First-principles data

| Formula | Space group | System | experimental value | Theory | Computed energy band gap [eV] |
|---|---|---|---|---|---|
| Ag2InGaTe4 | I-4 | at 8 GPa | AgGa0.5In0.5Te2 (alloy, I-42d): band gap = 1.16 eV (film, 295 K, optical absorption edge) | GW (G0W0 from HSE06) | 1.8 |
| FeCoAl2 | Fm-3m | - | - | DFT-HSE06 | 0.0 |